{"compound": "Mg3Y4Ir", "space_group": "P4/mmm", "system": "neutral vacant yttrium site (14-fold site), 32 atoms per supercell", "method": "DFT-PBEsol", "near-Fermi-level density of states (DOS, window half-width ≈ 0.4 eV) [states/eV per atom]": 0.857}
{"compound": "Tl2MnBr6", "space_group": "Fm-3m", "method": "PBEsol+SOC", "largest local spin magnetic moment μ_spin [Bohr magnetons]": 2.905, "maximum absolute site-resolved orbital moment m_orb [Bohr magnetons]": 0.055}
{"compound": "Hf4ZrS8Te2", "space_group": "C2/m", "system": "sheet, 2 layers", "method": "BEEF-vdW", "remark": "doubtful: the gap is so narrow that the bands may be crossed or inverted", "calculated direct band gap [eV]": 0.132}
{"compound": "InGa3P2Sb2", "space_group": "R3m", "system": "neutral vacant antimony site (next to 1 Ga and 3 In), 32 atoms per supercell", "method": "M06-2X", "remark": "doubtful", "total magnetization of the cell [Bohr magnetons]": 0.500, "largest local spin magnetic moment μ_spin [Bohr magnetons]": 0.169}
{"compound": "Ti3Cu", "space_group": "P4/mmm", "method": "PET-OMat-S (machine-learned potential)", "volume [Å³/atom]": 16, "observed": "volume 15.53 Å³/atom (diffraction)"}
{"compound": "FeAsTe", "space_group": "P21/c", "method": "DFT (r2SCAN)", "ΔH_f [eV atom⁻¹]": -0.1}
{"compound": "Y2ZrP3", "space_group": "I4/mmm", "method": "hybrid DFT (HSE06)", "near-Fermi-level density of states (DOS, window half-width ≈ 0.2 eV) [states/eV per atom]": 0.221}
{"compound": "CrFe3Ir4", "space_group": "I4/mmm", "method": "DFT-PBEsol", "remark": "doubtful", "polycrystalline shear wave velocity [km s⁻¹]": 3.247, "elastic Debye temperature θ_D [K]": 460.0}
{"compound": "Ti2FeIn", "system": "(110) film, about 8 Å thick (on the ordered crystal's own axes), with Cd for the outermost In", "method": "DFT (r2SCAN)", "near-Fermi-level density of states (DOS, window half-width ≈ 0.2 eV) [states/eV per atom]": 0.885}
{"compound": "Y2Pt3AlGe4", "space_group": "P-4m2", "system": "indium incorporated on the germanium sublattice (site 3 of 3), site fraction 1/16", "method": "hybrid DFT (HSE06)", "remark": "doubtful", "near-Fermi-level density of states (DOS, window half-width ≈ 0.4 eV) [states/eV per atom]": 0.246}
{"compound": "Ti5In2Bi", "space_group": "I4/mmm", "system": "(100) surface, 8.4 Å film", "method": "vdW-DF3-opt2", "near-Fermi-level density of states (DOS, window half-width ≈ 0.2 eV) [states/eV per atom]": 1.169}
{"compound": "Ru2IrCo2", "space_group": "Cm", "method": "DFT (LDA)", "net magnetization [μB per atom]": 0.3}
{"compound": "InGaAl2N4", "space_group": "Pm", "system": "neutral vacant aluminum site (site 3 of 4), 32 atoms per supercell", "method": "DFT (r2SCAN)", "remark": "doubtful: the cell, or its vacuum, may be too small for this result", "total magnetization of the cell [Bohr magnetons]": 1, "largest local spin magnetic moment μ_spin [Bohr magnetons]": 0.581}
{"compound": "NbCo4Cu", "space_group": "F-43m", "system": "iridium incorporated on the cobalt sublattice, site fraction 1/16", "method": "optB88-vdW", "near-Fermi-level density of states (DOS, window half-width ≈ 0.4 eV) [states/eV per atom]": 1.273, "spin polarisation of the electronic states near the Fermi level [%]": -45.18, "total magnetization of the cell [Bohr magnetons]": 10.99, "largest local spin magnetic moment μ_spin [Bohr magnetons]": 0.861}
{"compound": "MnS", "space_group": "Cmc21", "system": "antimony incorporated on the sulfur sublattice, site fraction 1/16", "method": "DFT-PBEsol", "remark": "doubtful", "total magnetization of the cell [Bohr magnetons]": 0.283, "largest local spin magnetic moment μ_spin [Bohr magnetons]": 3.745}
{"compound": "Sc3Ga2N5", "space_group": "Immm", "system": "(001) surface, 7.7 Å film", "method": "hybrid DFT (HSE06)", "surface energy [J/m²]": 2.8}
{"compound": "CeYRh2P2", "space_group": "Pc", "method": "hybrid DFT (HSE06)", "near-Fermi-level density of states (DOS, window half-width ≈ 0.4 eV) [states/eV per atom]": 0.490, "mixing enthalpy with respect to I41md YRhP and I41md CeRhP [meV per atom]": 1.095}
{"compound": "BaSrLi2Bi2Te6", "space_group": "Pm", "method": "HSE03", "remark": "doubtful: it includes the strain energy of another functional's geometry", "mixing enthalpy with respect to P21/m BaLiBiTe3 and P21/m SrLiBiTe3 [meV per atom]": 2.438}
{"compound": "thortveitite-type Cd2V2O7", "method": "hybrid DFT (HSE06)", "calculated bandgap [eV]": 4.1}
{"compound": "Sr2In2O5", "space_group": "C2/m", "method": "r²SCAN+rVV10", "electron effective mass m* [m_e]": 0.29}
{"compound": "V3W3Ge2", "space_group": "R32", "system": "(10-10) facet, thickness t = 5.9 Å", "method": "hybrid DFT (HSE06)", "work function [eV]": 4.2}
{"compound": "IrCu2O5", "space_group": "C2/c", "system": "S substituting for O (2-fold site), 1 in 30", "method": "SevenNet-0 (machine-learned potential)", "substitution energy [eV]": 2.0}
{"compound": "Sr5Ca2", "space_group": "C2/m", "system": "(001) facet, thickness t = 9.1 Å", "method": "r²SCAN+D4", "near-Fermi-level density of states (DOS, window half-width ≈ 0.2 eV) [states/eV per atom]": 1.278}
{"compound": "stannite Cu2HgSnSe4", "space_group": "I-42m", "system": "Pb substituting for Sn, 1 in 5", "method": "hybrid DFT (HSE06)", "remark": "doubtful: it includes the strain energy of another functional's geometry", "substitution energy [eV]": 0.8}
{"compound": "InSn3Te4", "space_group": "P4/mmm", "method": "DFT-PBEsol", "near-Fermi-level density of states (DOS, window half-width ≈ 0.4 eV) [states/eV per atom]": 0.274}
{"compound": "V4Mo3Co", "space_group": "P4/mmm", "system": "Hf substituting for Mo (8-fold site), 1 in 12", "method": "DFT (r2SCAN)", "remark": "doubtful: it includes the strain energy of another functional's geometry", "substitution energy [eV]": 0.8}
{"compound": "V3Rh2Pt", "space_group": "P4/mmm", "system": "(110) facet, thickness t = 3.8 Å", "method": "hybrid DFT (HSE06)", "near-Fermi-level density of states (DOS, window half-width ≈ 0.2 eV) [states/eV per atom]": 0.861}
{"compound": "MgGa3", "space_group": "Pm-3m", "system": "neutral gallium self-interstitial, 32 atoms per supercell", "method": "DFT-PBEsol", "remark": "doubtful", "near-Fermi-level density of states (DOS, window half-width ≈ 0.4 eV) [states/eV per atom]": 0.375}
{"compound": "Ba3Cr2S6", "space_group": "R-3c", "system": "lanthanum incorporated on the barium sublattice, site fraction 1/12", "method": "BEEF-vdW", "remark": "not the ground state; doubtful: it includes the strain energy of another functional's geometry", "substitution energy [eV]": -0.4}
{"compound": "SnGe", "space_group": "Cm", "method": "TPSS", "near-Fermi-level density of states (DOS, window half-width ≈ 0.4 eV) [states/eV per atom]": 0.109}
{"compound": "BaYCo4P4", "space_group": "P4/mmm", "system": "(101) facet, thickness t = 7.0 Å", "method": "hybrid DFT (HSE06)", "work function [eV]": 4.3}
{"compound": "RhCo3", "space_group": "Pm-3m", "system": "(311) facet, thickness t = 6.5 Å", "method": "BLYP", "near-Fermi-level density of states (DOS, window half-width ≈ 0.2 eV) [states/eV per atom]": 1.313, "spin polarisation of the electronic states near the Fermi level [%]": -57.65, "largest local spin magnetic moment μ_spin [Bohr magnetons]": 1.881}